Calculated properties

C1 Nb2 (P3̄m1), (0001) biaxial strain, ε = +2.4% by DFT (PBE) → electronic density of states near the Fermi level (within about 0.2 eV) 0.518 states/eV per atom, E_strain 22.58 meV atom⁻¹, average of the two in-plane principal stresses (tension taken as positive) 10.32 GPa
N2 Sc1 Y1 (P3m1) by mBJ → computed VBM–CBM gap 2.22 eV
L10 CoPt (P4/mmm) by DFT (PBE) → V/N 13.5 Å³ per atom [experiment: volume = 13.34 Å³/atom (diffraction)]
Cr1 Fe1 Te2 (P3̄m1) by DFT (PBE) → magnetization M 1.01 μ_B/atom